Relaxed structures from a DFT study of Cr on Te's site in TeO2 (P41212)

They can include metastable forms and reference structures, such as a clean host or a free molecule. Learned potentials proposed many of the starting structures, and made any amorphous part.

A periodic cell (CrO32Te15, charge +2), relaxed in r2SCAN with forces of up to 0.19 eV/Å left:
48
Lattice="-9.6885 0 0 0 -9.6885 0 -4.8443 -4.8443 7.7035" pbc="T T T"
Te -4.702 -9.557 0.011
Cr -9.312 -9.313 0
Te -4.658 -4.658 0.001
O -7.876 -5.951 0.522
O -3.058 -6.025 0.461
O -3.164 -1.168 0.484
O -8.717 -1.162 0.569
O -8.971 -8.344 1.23
O -4.145 -8.425 1.407
O -4.081 -3.6 1.446
O -9.058 -3.629 1.48
Te -2.549 -7.124 1.898
Te -7.631 -2.219 1.898
Te -2.559 -2.242 1.917
Te -7.218 -6.944 1.971
O -6.219 -10.39 2.432
O -10.98 -10.248 2.439
O -6.005 -5.445 2.401
O -10.98 -5.527 2.459
O -3.7 -11.439 3.33
O -8.459 -6.555 3.322
O -3.691 -6.615 3.313
O -8.61 -11.441 3.408
Te -9.861 -9.706 3.828
Te -5.05 -9.894 3.852
Te -9.835 -4.992 3.851
Te -4.864 -5.017 3.874
O -6.598 -3.762 4.294
O -11.459 -8.532 4.391
O -6.592 -8.541 4.375
O -11.398 -3.614 4.382
O -10.369 -6.135 5.246
O -5.546 -11.061 5.272
O -10.291 -10.846 5.301
O -5.406 -6.132 5.267
Te -11.788 -12.061 5.733
Te -7.063 -12.473 5.806
Te -11.967 -7.391 5.808
Te -7.086 -7.402 5.789
O -8.472 -4.215 6.225
O -13.268 -8.989 6.298
O -8.443 -8.926 6.26
O -13.183 -4.128 6.478
O -6.004 -13.555 7.133
O -10.793 -12.718 7.181
O -6.01 -8.006 7.221
O -10.868 -7.902 7.245
Te -14.401 -9.544 7.692

A periodic cell (CrO32Te15, atomic moments summing to 1.8 μB), relaxed in r2SCAN with forces of up to 0.24 eV/Å left:
48
Lattice="-9.6885 0 0 0 -9.6885 0 -4.8443 -4.8443 7.7035" pbc="T T T"
Te -4.724 -9.555 0.004
Cr -9.311 -9.27 0.087
O -3.072 -6.039 0.485
O -7.903 -5.941 0.534
O -3.13 -1.168 0.476
O -8.283 -1.104 0.495
O -4.147 -8.439 1.409
O -8.946 -8.326 1.408
O -9.061 -3.578 1.432
O -4.109 -3.592 1.404
Te -2.554 -7.143 1.921
Te -7.543 -2.207 1.854
Te -2.544 -2.247 1.907
Te -7.294 -7.003 1.967
O -10.956 -10.308 2.396
O -6.175 -10.333 2.424
O -10.94 -5.538 2.444
O -6.031 -5.456 2.427
O -3.71 -11.437 3.299
O -3.683 -6.609 3.324
O -8.571 -11.44 3.355
O -8.442 -6.517 3.374
Te -5.022 -9.872 3.85
Te -9.846 -9.81 3.846
Te -9.846 -4.965 3.862
Te -4.93 -4.985 3.906
O -6.589 -3.769 4.349
O -6.602 -8.559 4.39
O -11.472 -8.535 4.361
O -11.448 -3.679 4.36
O -5.492 -11.033 5.267
O -10.345 -10.924 5.262
O -5.462 -6.162 5.264
O -10.355 -6.125 5.252
Te -7.055 -12.419 5.843
Te -11.993 -12.265 5.797
Te -11.982 -7.398 5.77
Te -7.107 -7.399 5.782
O -8.479 -4.195 6.25
O -13.292 -8.977 6.29
O -8.433 -8.971 6.275
O -13.242 -4.086 6.3
O -6.011 -13.264 7.187
O -10.838 -12.78 7.207
O -6.024 -7.981 7.217
O -10.875 -7.939 7.198
Te -14.405 -9.538 7.697
Te -9.528 -9.531 7.694

A periodic cell (CrO32Te15, charge -2, atomic moments summing to 3.4 μB), relaxed in r2SCAN with forces of up to 0.21 eV/Å left:
48
Lattice="-9.6885 0 0 0 -9.6885 0 -4.8443 -4.8443 7.7035" pbc="T T T"
Cr -9.252 -9.232 0.004
Te -9.559 -4.724 0.007
Te -4.699 -4.697 0.005
O -3.087 -6.017 0.516
O -8.059 -1.09 0.481
O -3.077 -1.131 0.517
O -8.106 -6.096 0.575
O -4.179 -8.406 1.391
O -9.006 -3.59 1.407
O -4.131 -3.566 1.389
O -9.08 -8.427 1.788
Te -7.468 -2.195 1.848
Te -2.531 -7.165 1.91
Te -2.514 -2.235 1.932
Te -7.57 -7.259 1.996
O -6.125 -10.298 2.434
O -10.845 -5.581 2.403
O -6.088 -5.513 2.405
O -11.021 -10.348 2.517
O -8.56 -11.429 3.32
O -3.734 -11.442 3.294
O -3.619 -6.596 3.321
O -8.435 -6.518 3.522
Te -4.982 -9.814 3.843
Te -9.803 -4.958 3.849
Te -4.987 -4.975 3.817
Te -9.816 -9.84 3.893
O -11.385 -3.603 4.177
O -6.617 -8.583 4.404
O -11.447 -8.482 4.39
O -6.582 -3.729 4.402
O -5.461 -10.965 5.248
O -5.492 -6.196 5.18
O -10.353 -10.947 5.298
O -10.421 -6.011 5.284
Te -12.112 -12.421 5.708
Te -7.033 -12.295 5.849
Te -12.017 -7.385 5.795
Te -7.077 -7.36 5.774
O -13.291 -4.235 5.918
O -13.248 -9.022 6.319
O -8.414 -8.97 6.326
O -8.415 -4.155 6.315
O -10.947 -12.969 7.12
O -5.913 -12.838 7.229
O -10.867 -7.92 7.194
O -5.973 -7.933 7.185
Te -9.558 -14.408 7.7

A periodic cell (CrO32Te15, charge -1, atomic moments summing to 2.7 μB), relaxed in r2SCAN with forces of up to 0.33 eV/Å left:
48
Lattice="-9.6885 0 0 0 -9.6885 0 -4.8443 -4.8443 7.7035" pbc="T T T"
Te -4.722 -9.549 0
Cr -9.358 -9.349 0.009
Te -9.55 -4.716 0.003
Te -4.695 -4.694 0.004
O -7.968 -5.998 0.518
O -3.093 -6.021 0.514
O -3.101 -1.153 0.483
O -8.151 -1.135 0.494
O -4.152 -8.431 1.406
O -9.023 -3.601 1.426
O -4.127 -3.567 1.397
O -8.966 -8.374 1.489
Te -7.461 -7.17 1.926
Te -2.553 -7.148 1.93
Te -7.486 -2.219 1.857
Te -2.53 -2.247 1.908
O -10.95 -10.322 2.39
O -6.145 -10.321 2.443
O -10.92 -5.539 2.432
O -6.069 -5.492 2.451
O -8.566 -11.44 3.332
O -3.693 -11.424 3.299
O -3.667 -6.607 3.341
O -8.485 -6.565 3.399
Te -9.813 -9.827 3.828
Te -4.995 -9.842 3.856
Te -9.822 -4.979 3.855
Te -4.979 -4.974 3.876
O -11.422 -3.662 4.313
O -6.588 -8.556 4.409
O -11.455 -8.522 4.363
O -6.597 -3.736 4.378
O -10.338 -10.927 5.243
O -5.469 -11.004 5.262
O -10.376 -6.09 5.269
O -5.478 -6.127 5.299
Te -12.024 -12.31 5.775
Te -7.067 -12.337 5.846
Te -11.993 -7.401 5.77
Te -7.097 -7.379 5.79
O -13.248 -4.111 6.219
O -13.287 -8.992 6.292
O -8.424 -8.972 6.304
O -8.462 -4.173 6.272
O -6.001 -13.008 7.222
O -10.861 -12.82 7.189
O -10.875 -7.944 7.192
O -6.009 -7.948 7.221

A periodic cell (CrO32Te15, charge +1, atomic moments summing to 0.9 μB), relaxed in r2SCAN with forces of up to 0.16 eV/Å left:
48
Lattice="-9.6885 0 0 0 -9.6885 0 -4.8443 -4.8443 7.7035" pbc="T T T"
Te -4.696 -9.555 0.011
Te -4.671 -4.671 0.001
O -3.062 -6.028 0.478
O -7.879 -5.937 0.519
O -3.149 -1.168 0.488
O -8.541 -1.125 0.546
O -8.942 -8.331 1.326
O -4.135 -8.43 1.41
O -4.1 -3.595 1.432
O -9.064 -3.607 1.464
Te -2.546 -7.129 1.913
Te -7.607 -2.2 1.867
Te -2.554 -2.246 1.921
Te -7.263 -6.987 1.954
O -6.203 -10.355 2.427
O -10.996 -10.283 2.449
O -6.025 -5.451 2.412
O -10.962 -5.522 2.459
O -3.715 -11.448 3.319
O -3.684 -6.613 3.321
O -8.458 -6.548 3.336
O -8.599 -11.427 3.38
Te -9.852 -9.748 3.827
Te -5.041 -9.885 3.852
Te -9.824 -4.981 3.854
Te -4.905 -5.006 3.879
O -6.584 -3.752 4.324
O -6.602 -8.558 4.387
O -11.457 -8.525 4.384
O -11.39 -3.615 4.367
O -10.364 -6.119 5.249
O -5.512 -11.046 5.279
O -10.297 -10.867 5.293
O -5.44 -6.151 5.257
Te -11.832 -12.11 5.75
Te -7.048 -12.447 5.836
Te -11.973 -7.388 5.793
Te -7.092 -7.398 5.785
O -8.452 -4.218 6.243
O -13.276 -8.977 6.296
O -8.44 -8.944 6.274
O -13.175 -4.101 6.37
O -5.97 -13.381 7.155
O -10.783 -12.723 7.185
O -6.013 -7.993 7.218
O -10.873 -7.908 7.228
Cr -14.099 -14.098 7.7
Te -14.4 -9.539 7.695

A periodic cell (CrO32Te15, charge +2), relaxed in r2SCAN with forces of up to 0.36 eV/Å left:
48
Lattice="-9.6885 0 0 0 -9.6885 0 -4.8443 -4.8443 7.7035" pbc="T T T"
Te -9.443 -4.732 0.033
O -9.733 -0.981 0.14
O -2.956 -6.199 0.386
O -7.803 -6.042 0.482
O -3.087 -1.22 0.474
O -8.861 -8.507 1.251
O -4.094 -8.511 1.431
O -4.001 -3.732 1.431
O -8.901 -3.608 1.453
Te -2.474 -7.228 1.879
Te -7.234 -7.08 1.935
Te -2.493 -2.278 1.928
O -6.05 -5.468 2.401
Te -7.239 -2.599 2.417
O -10.989 -5.586 2.48
O -6.158 -10.572 2.563
O -11.076 -10.322 2.569
O -3.712 -11.56 3.318
O -8.476 -6.657 3.278
O -3.684 -6.694 3.266
O -8.585 -11.532 3.448
Te -9.836 -9.788 3.846
Te -9.81 -5.053 3.848
Te -4.778 -5.139 3.779
Te -4.943 -9.935 3.895
O -6.681 -3.494 4.145
O -6.528 -8.607 4.33
O -11.332 -3.659 4.348
O -11.372 -8.505 4.416
O -5.496 -6.141 5.158
O -10.293 -10.894 5.332
O -10.308 -6.138 5.301
O -5.472 -11.021 5.352
Te -11.798 -12.184 5.752
Te -7.184 -12.193 5.811
Te -7.048 -7.494 5.763
Te -11.894 -7.456 5.878
O -8.414 -9.039 6.213
O -8.344 -4.152 6.237
O -13.169 -9.039 6.3
O -13.133 -4.254 6.37
O -5.961 -13.041 7.026
O -10.754 -12.806 7.184
O -5.974 -8.151 7.155
O -10.76 -7.968 7.294
Cr -14.277 -14.01 7.551
Te -9.445 -14.435 7.677
Te -9.49 -9.558 7.668

A periodic cell (CrO32Te15, charge +2), relaxed in r2SCAN with forces of up to 0.41 eV/Å left:
48
Lattice="-9.6885 0 0 0 -9.6885 0 -4.8443 -4.8443 7.7035" pbc="T T T"
Te -4.814 -9.517 0
Te -4.859 -4.822 0.119
Te -9.575 -4.697 0.053
Cr -9.288 -9.436 0.204
O -3.371 -1.275 0.349
O -0.806 -0.738 0.448
O -3.193 -5.986 0.49
O -7.926 -5.885 0.618
O -7.926 -0.951 0.556
O -9.123 -3.391 1.336
O -4.178 -8.425 1.414
O -4.131 -3.64 1.441
O -9.02 -8.41 1.474
Te -2.66 -2.341 1.696
Te -2.567 -7.148 1.871
Te -7.32 -7.022 1.983
Te -7.533 -2.181 1.962
O -6.085 -10.409 2.433
O -10.893 -5.54 2.402
O -5.972 -5.523 2.454
O -3.438 -11.218 3.199
O -8.675 -11.302 3.354
O -3.592 -6.613 3.356
O -8.416 -6.533 3.425
Te -4.992 -9.856 3.861
Te -9.872 -4.998 3.894
Te -4.906 -5.052 3.976
Te -9.569 -9.641 4.377
O -6.762 -8.7 4.415
O -11.531 -3.779 4.426
O -11.343 -8.663 4.555
O -6.562 -3.999 4.555
O -5.375 -11.147 5.161
O -5.385 -6.443 5.186
O -10.353 -6.185 5.271
O -10.342 -11.053 5.353
Te -11.988 -12.207 5.731
Te -7.054 -7.335 5.702
Te -7.006 -12.398 5.882
Te -11.992 -7.436 5.864
O -8.758 -9.149 6.15
O -13.35 -8.966 6.302
O -8.546 -4.082 6.31
O -13.554 -4.251 6.377
O -11.045 -12.769 7.246
O -6.282 -8.176 7.196
O -10.937 -7.979 7.339
O -5.989 -12.792 7.371

A periodic cell (CrO32Te15, charge +1, atomic moments summing to 0.9 μB), relaxed in r2SCAN with forces of up to 0.19 eV/Å left:
48
Lattice="-9.6885 0 0 0 -9.6885 0 -4.8443 -4.8443 7.7035" pbc="T T T"
Te -4.672 -9.57 0.017
Te -9.525 -4.753 0.004
Te -4.673 -4.664 0.006
O -8.52 -1.261 0.426
O -7.885 -6.017 0.526
O -3.106 -6.029 0.51
O -3.157 -1.232 0.491
O -8.911 -8.556 1.225
O -4.107 -8.464 1.429
O -9.002 -3.681 1.476
O -4.155 -3.615 1.472
Te -7.593 -2.214 1.83
Te -7.364 -7.116 1.961
Te -2.569 -7.112 1.956
Te -2.578 -2.284 1.956
O -11.043 -10.302 2.44
O -6.228 -10.311 2.451
O -11.041 -5.453 2.479
O -6.137 -5.601 2.575
O -3.733 -11.466 3.349
O -8.651 -11.423 3.303
O -8.652 -6.698 3.263
O -3.726 -6.64 3.376
Te -9.826 -9.741 3.739
Te -9.819 -5.009 3.836
Te -5.033 -9.869 3.851
Te -4.944 -4.996 3.916
O -6.585 -3.718 4.325
O -11.302 -3.532 4.343
O -11.429 -8.533 4.373
O -6.517 -8.427 4.408
O -5.548 -10.985 5.29
O -10.22 -10.815 5.282
O -10.414 -6.079 5.262
O -5.355 -5.953 5.506
Te -11.722 -12.03 5.729
Te -7.06 -12.405 5.84
Te -11.975 -7.416 5.785
Te -7.072 -7.385 5.87
O -13.242 -9.038 6.308
O -8.399 -8.909 6.31
O -8.389 -4.26 6.277
O -13.11 -4.101 6.356
O -5.921 -13.169 7.17
O -10.722 -12.71 7.161
O -10.852 -7.909 7.217
O -5.981 -8.014 7.264
Cr -14.122 -14.239 7.509

A periodic cell (CrO32Te15, charge -1, atomic moments summing to 2.7 μB), relaxed in r2SCAN with forces of up to 0.29 eV/Å left:
48
Lattice="-9.6885 0 0 0 -9.6885 0 -4.8443 -4.8443 7.7035" pbc="T T T"
Te -4.714 -9.546 0.011
Te -9.529 -4.719 0.017
Te -4.672 -4.7 0.034
Cr -9.382 -9.358 0.102
O -7.934 -5.977 0.533
O -3.073 -6.013 0.541
O -3.076 -1.152 0.47
O -8.119 -1.105 0.547
O -4.133 -8.433 1.416
O -9.011 -3.585 1.43
O -4.095 -3.547 1.404
O -8.96 -8.325 1.538
Te -7.428 -7.155 1.94
Te -2.525 -7.157 1.942
Te -7.46 -2.227 1.876
Te -2.489 -2.239 1.89
O -10.838 -10.303 2.291
O -10.874 -5.565 2.444
O -6.011 -5.476 2.443
O -6.093 -10.35 2.456
O -3.602 -11.378 3.303
O -8.519 -11.455 3.365
O -3.632 -6.608 3.357
O -8.41 -6.521 3.427
Te -9.782 -9.845 3.819
Te -4.968 -9.85 3.878
Te -9.809 -4.983 3.884
Te -4.948 -4.991 3.903
O -11.445 -8.542 4.35
O -6.59 -8.601 4.424
O -11.463 -3.76 4.369
O -6.576 -3.764 4.412
O -10.373 -10.972 5.18
O -5.42 -11.042 5.27
O -5.467 -6.177 5.284
O -10.325 -6.141 5.277
Te -12.041 -12.351 5.799
Te -11.964 -7.419 5.765
Te -7.094 -7.407 5.792
Te -7.047 -12.344 5.863
O -13.283 -8.992 6.294
O -8.419 -8.995 6.314
O -8.468 -4.165 6.275
O -13.277 -4.115 6.302
O -10.851 -12.817 7.208
O -10.869 -7.965 7.202
O -6.012 -7.961 7.237
O -6.019 -13.017 7.271

A periodic cell (CrO32Te15, charge -1, atomic moments summing to 2.7 μB), relaxed in r2SCAN with forces of up to 0.27 eV/Å left:
48
Lattice="-9.6885 0 0 0 -9.6885 0 -4.8443 -4.8443 7.7035" pbc="T T T"
O -8.191 -1.273 0.389
O -7.972 -6.084 0.484
O -3.127 -6.087 0.507
O -3.113 -1.239 0.471
O -8.955 -8.545 1.326
O -4.135 -8.506 1.419
O -8.984 -3.713 1.437
O -4.17 -3.639 1.396
Te -7.51 -2.262 1.821
Te -7.548 -7.305 1.885
Te -2.578 -2.321 1.93
Te -2.573 -7.171 1.951
O -11.052 -10.385 2.449
O -11.018 -5.506 2.433
O -6.228 -10.292 2.453
O -6.168 -5.639 2.613
O -8.628 -11.487 3.268
O -3.789 -11.51 3.282
O -8.694 -6.739 3.282
O -3.698 -6.667 3.371
Te -9.837 -9.851 3.793
Te -5.01 -9.862 3.826
Te -9.82 -5.038 3.811
Te -5.009 -4.988 3.907
O -11.447 -8.542 4.346
O -6.607 -3.708 4.336
O -11.314 -3.595 4.278
O -6.484 -8.448 4.425
O -5.528 -10.972 5.257
O -10.284 -10.892 5.28
O -10.415 -6.09 5.257
O -5.426 -5.967 5.522
Te -11.973 -12.322 5.766
Te -7.081 -12.345 5.828
Te -11.995 -7.429 5.756
Te -7.063 -7.368 5.848
O -13.137 -4.169 6.126
O -13.278 -9.042 6.287
O -8.369 -8.974 6.315
O -8.421 -4.23 6.282
O -5.938 -13.008 7.137
O -10.81 -12.833 7.183
O -10.85 -7.979 7.155
O -5.983 -7.968 7.265
Cr -14.228 -14.328 7.509
Te -9.555 -14.435 7.693
Te -14.384 -9.628 7.691
Te -9.544 -9.57 7.661

A periodic cell (CrO64Te31, atomic moments summing to 1.8 μB), relaxed in r2SCAN with forces of up to 0.15 eV/Å left:
96
Lattice="0 9.6885 -7.7035 9.6885 0 -7.7035 -9.6885 0 -7.7035" pbc="T T T"
O -1.269 9.078 -20.744
O 1.076 7.934 -19.762
Te -0.188 9.566 -19.276
Te 4.636 9.55 -19.307
O -1.737 5.947 -18.704
O -0.725 8.442 -17.866
O 4.121 8.422 -17.886
Te -2.286 7.105 -17.33
Te 2.553 7.122 -17.346
O -3.6 5.514 -16.815
O 1.257 5.523 -16.812
O -1.159 6.584 -15.906
O 3.691 6.601 -15.935
Te -4.714 4.976 -15.396
Te 0.151 5.003 -15.386
Te 4.998 5.003 -15.408
Cr 0.376 0.395 -15.322
O -3.081 3.667 -14.906
O 1.801 3.755 -14.862
O -8.309 8.549 -14.914
O -3.088 8.541 -14.897
O 1.751 8.543 -14.887
O 6.566 8.515 -14.925
O 0.757 1.356 -14.001
O -4.17 6.101 -13.998
O 0.665 6.141 -13.978
O 5.54 6.126 -13.993
Te -2.566 2.557 -13.474
Te -2.576 7.414 -13.48
Te 2.296 7.411 -13.486
Te 7.139 7.432 -13.494
Te -7.571 7.461 -13.544
Te 2.382 2.674 -13.432
O -6.118 4.167 -12.972
O -1.25 4.154 -12.957
O 3.632 4.235 -12.953
O 3.59 9.013 -12.97
O -6.215 9.056 -13.01
O -1.226 8.963 -12.95
O -3.692 3.096 -12.077
O -3.728 7.965 -12.097
O 6.031 7.959 -12.066
O 5.995 3.078 -12.033
O 1.218 3.169 -12.04
O 1.199 7.924 -12.041
Te -4.998 4.716 -11.552
Te -0.149 4.725 -11.541
Te 4.756 4.71 -11.502
Te -0.116 9.501 -11.518
Te 4.709 9.554 -11.548
O -1.773 1.175 -11.056
O -6.619 5.998 -11.065
O -6.564 1.161 -11.039
O 3.069 1.18 -11.042
O -1.765 5.997 -11.038
O 3.122 5.986 -11.02
O 9.056 3.465 -10.088
O -5.482 3.598 -10.136
O -0.668 3.576 -10.138
O 4.183 3.574 -10.122
O -0.627 8.365 -10.106
O 4.177 8.414 -10.145
Te 7.469 2.087 -9.555
Te -7.135 2.258 -9.606
Te -2.291 2.29 -9.622
Te 2.549 2.284 -9.609
Te -2.265 7.135 -9.617
Te 2.564 7.125 -9.632
O 6.043 0.625 -9.16
O -8.361 0.745 -9.088
O -3.575 0.684 -9.118
O 1.259 0.682 -9.117
O -3.566 5.532 -9.112
O 1.25 5.53 -9.101
O 8.522 1.254 -8.212
O -1.161 1.747 -8.215
O 3.675 1.734 -8.202
O -5.969 1.768 -8.192
O -1.178 6.564 -8.188
O 3.665 6.599 -8.196
Te 0.139 0.144 -7.698
Te 4.962 0.116 -7.695
Te -4.707 0.156 -7.706
Te 0.12 4.97 -7.706
O -3.092 3.69 -7.166
O 1.739 3.686 -7.186
O 5.533 1.25 -6.305
O -4.177 1.264 -6.279
O 0.674 1.27 -6.289
O 0.624 6.07 -6.256
Te -2.569 2.555 -5.756
Te 2.288 2.56 -5.778
O -1.267 4.121 -5.215
O 1.165 3.061 -4.35
Te -0.136 4.625 -3.792
O -1.768 1.057 -3.35

A periodic cell (CrO64Te31, charge -2, atomic moments summing to 3.4 μB), relaxed in r2SCAN with forces of up to 0.10 eV/Å left:
96
Lattice="0 9.6885 -7.7035 9.6885 0 -7.7035 -9.6885 0 -7.7035" pbc="T T T"
O -1.335 9.013 -20.659
O 1.112 7.969 -19.806
Te -0.15 9.562 -19.308
Te 4.666 9.558 -19.269
O -1.703 5.97 -18.723
O -0.722 8.419 -17.867
O 4.121 8.426 -17.867
Te -2.247 7.139 -17.335
Te 2.532 7.096 -17.327
O -3.552 5.498 -16.798
O 1.284 5.474 -16.764
O -1.133 6.63 -15.908
O 3.684 6.596 -15.922
Cr 0.402 0.401 -15.405
Te 0.117 4.949 -15.376
Te -4.697 4.991 -15.406
Te 4.967 4.967 -15.405
O -3.095 3.673 -14.864
O 1.721 8.496 -14.874
O 6.561 8.513 -14.884
O -8.041 8.584 -14.941
O -3.058 8.555 -14.901
O 1.545 3.553 -14.831
O -4.189 6.135 -14.014
O 0.673 6.067 -13.963
O 5.526 6.097 -14.006
O 0.561 1.23 -13.587
Te -7.473 7.481 -13.565
Te -2.55 2.536 -13.464
Te -2.548 7.441 -13.475
Te 2.284 7.366 -13.474
Te 7.137 7.402 -13.475
Te 2.074 2.411 -13.401
O -1.221 4.114 -12.952
O 3.607 4.194 -13.004
O 3.621 8.961 -13.01
O -6.153 9.067 -12.989
O -6.116 4.134 -12.948
O -1.271 8.966 -12.943
O -3.669 3.097 -12.057
O 5.995 3.061 -12.061
O -3.719 7.983 -12.088
O 1.197 7.909 -12.043
O 5.996 7.872 -12.049
O 1.223 3.208 -11.896
Te 4.685 4.696 -11.592
Te 4.72 9.536 -11.589
Te -4.992 4.685 -11.515
Te -0.153 4.72 -11.519
Te -0.127 9.536 -11.502
O -6.482 1.223 -11.21
O -1.777 1.198 -11.065
O -1.818 5.996 -11.059
O 3.098 6.021 -11.051
O 3.049 1.166 -11.046
O -6.627 5.996 -11.045
O 4.135 3.573 -10.158
O -0.676 8.352 -10.151
O 4.115 8.469 -10.155
O 9.068 3.537 -10.116
O -5.495 3.608 -10.103
O -0.727 3.622 -10.096
Te -7.279 2.075 -9.706
Te -2.321 2.285 -9.633
Te 2.567 2.308 -9.624
Te -2.287 7.136 -9.632
Te 2.538 7.14 -9.643
Te 7.482 2.216 -9.541
O 6.116 0.642 -9.103
O -3.619 0.673 -9.143
O 1.28 0.661 -9.092
O -3.591 5.525 -9.101
O 1.25 5.506 -9.121
O -6.137 1.542 -8.277
O 8.584 1.647 -8.165
O -1.191 1.722 -8.233
O 3.711 1.75 -8.23
O -1.176 6.559 -8.223
O 3.676 6.596 -8.243
Te -4.739 0.116 -7.731
Te 0.138 0.137 -7.702
Te 4.978 0.123 -7.699
Te 0.125 4.978 -7.705
O -3.093 3.683 -7.184
O 1.751 3.709 -7.173
O 5.505 1.247 -6.281
O -4.215 1.283 -6.342
O 0.661 1.278 -6.311
O 0.641 6.115 -6.299
Te -2.593 2.531 -5.779
Te 2.307 2.565 -5.78
O -1.263 4.12 -5.239
O 1.165 3.046 -4.357
Te -0.13 4.664 -3.838
O -1.716 1.113 -3.3
O 1.228 0.562 -1.817

A periodic cell (CrO64Te31, charge -1, atomic moments summing to 2.7 μB), relaxed in r2SCAN with forces of up to 0.11 eV/Å left:
96
Lattice="0 9.6885 -7.7035 9.6885 0 -7.7035 -9.6885 0 -7.7035" pbc="T T T"
O -1.259 9.039 -20.773
O 1.1 7.931 -19.772
Te -0.159 9.543 -19.315
O -1.744 5.96 -18.726
O -0.723 8.431 -17.898
O 4.128 8.405 -17.878
Te -2.282 7.115 -17.337
Te 2.543 7.099 -17.343
O -3.585 5.513 -16.811
O 1.255 5.497 -16.812
O -1.154 6.604 -15.924
O 3.675 6.582 -15.927
Cr 0.286 0.289 -15.405
Te -4.709 4.978 -15.407
Te 0.136 4.967 -15.396
O -3.091 3.665 -14.904
O 1.706 3.678 -14.892
O -8.188 8.51 -14.917
O -3.082 8.531 -14.893
O 1.729 8.513 -14.881
O 6.572 8.506 -14.933
O -4.174 6.102 -14.004
O 0.663 6.098 -13.984
O 5.525 6.111 -14.007
O 0.692 1.303 -13.931
Te -2.56 2.539 -13.489
Te 2.195 2.491 -13.488
Te -7.515 7.445 -13.546
Te -2.571 7.405 -13.479
Te 2.269 7.387 -13.47
Te 7.129 7.413 -13.501
O -6.122 4.145 -12.971
O -1.258 4.145 -12.962
O 3.576 4.207 -12.976
O -6.18 9.041 -13.005
O 3.578 8.994 -12.98
O -1.255 8.964 -12.921
O -3.691 3.08 -12.088
O 5.977 3.067 -12.063
O -3.726 7.944 -12.09
O 6.023 7.956 -12.082
O 1.166 3.111 -12.018
O 1.165 7.914 -12.037
Te 4.687 4.69 -11.567
Te -5.036 9.537 -11.587
Te 4.689 9.552 -11.563
Te -4.996 4.683 -11.544
Te -0.135 4.687 -11.549
Te -0.142 9.526 -11.502
O -6.581 1.158 -11.093
O -1.773 1.162 -11.078
O 3.065 1.145 -11.044
O -6.618 5.975 -11.05
O -1.736 6.016 -11.032
O 3.084 5.996 -11.026
O 4.15 8.425 -10.151
O 9.043 3.507 -10.107
O -5.482 3.571 -10.137
O -0.691 3.574 -10.133
O 4.148 3.565 -10.139
O -0.649 8.421 -10.049
Te -7.199 2.19 -9.625
Te 7.445 2.17 -9.568
Te -2.299 2.267 -9.645
Te 2.555 2.278 -9.627
Te -2.275 7.126 -9.614
Te 2.543 7.126 -9.624
O 6.049 0.631 -9.16
O -8.396 0.693 -9.182
O -3.59 0.662 -9.131
O 1.259 0.66 -9.114
O -3.578 5.521 -9.108
O 1.242 5.523 -9.099
O 8.505 1.498 -8.192
O -6.015 1.698 -8.219
O -1.174 1.725 -8.233
O 3.674 1.731 -8.211
O -1.182 6.569 -8.182
O 3.668 6.596 -8.208
Te -4.719 0.133 -7.718
Te 0.134 0.131 -7.705
Te 4.963 0.113 -7.711
Te -4.71 4.976 -7.704
Te 0.115 4.962 -7.699
O -3.104 3.673 -7.185
O 1.733 3.672 -7.197
O 5.525 1.24 -6.312
O -4.189 1.252 -6.302
O 0.661 1.257 -6.296
O 0.632 6.051 -6.253
Te -2.587 2.541 -5.77
Te 2.279 2.553 -5.781
O -1.283 4.126 -5.234
O 1.144 3.061 -4.365
Te -0.151 4.65 -3.822
O -1.755 1.096 -3.34
